HSE06 hybrid DFT predicts that VWIrAu (Pmmm) has a vt (polycrystal) of 2.951 km/s and a Debye temperature from elastic wave velocities of 399.7 K.
GGA-PBEsol gives Mg2Pt (I4/mcm) a ρph(300 K) in the ab plane of 7.138 μΩ cm, a ρph(300 K) along c of 12.08 μΩ cm, an electron-phonon mass enhancement parameter λ of 0.194 and an electron mean free path at 300 K of 19.68 nm.
r2SCAN meta-GGA predicts that D03 Fe3Ge (+2.4% uniaxial deformation along [111]) has a total magnetic moment per atom of 1.81 μB/atom. Experimentally, unstrained Fe3Ge (Fm-3m) has a saturation moment per atom of 1.323 μB (saturation magnetisation).
MACE-MPA-0 (machine-learned potential) predicts that Ba4SeS2Te (Pmmm) (+1.5% uniaxial strain along [001]) has a strain energy of 1.350 meV/atom and a uniaxial stress (+ tensile, − compressive) of 0.772 GPa.
SevenNet-l3i5 (machine-learned potential) predicts that TiPt4 (I4/m) has a ΔHf of -0.73 eV atom⁻¹.
r2SCAN+D3(BJ) gives chalcopyrite CuAlSe2 (+1% biaxial strain parallel to (100)) a calculated energy gap of 1.46 eV. Measurements on unstrained CuAlSe2 (chalcopyrite, I-42d) find a band gap of 2.71 eV.
HSE06 hybrid DFT gives Ti2HfGa5 (I4mm) (on the lattice of Sc2HfGa5) a DOS within ~0.2 eV of EF of 0.482 states/eV per atom.
GGA-PBEsol predicts that ordered Cd0.5Hg0.25Zn0.25Se (P-4m2) has a stiffness matrix element C44 of 24.45 GPa, a Voigt-Reuss-Hill Poisson ratio ν_VRH of 0.357, a polycrystalline P-wave velocity of 3.540 km/s, a vt (polycrystal) of 1.667 km/s and a Debye temperature from elastic wave velocities of 186.5 K.
GGA-PBEsol predicts that ferroelectric LiTaO3 (R3c) (remark: doubtful) has a lattice thermal conductivity κL along c at 300 K of 7.618 W/m·K. As measured, it has a thermal conductivity of 4.2 W/(m K) (single crystal).
GGA-PBEsol gives GaAl2B2As5 (R3m) a volume per atom of 19.0 A^3/atom.
r2SCAN meta-GGA gives CsCaCO3F (P-6m2) a ΔHf of -2.58 eV atom⁻¹.
GGA-PBEsol predicts that TaInS2 (P-6m2) (-1.2% uniaxial deformation along [0001]) has a volume per atom of 20.0 A^3/atom.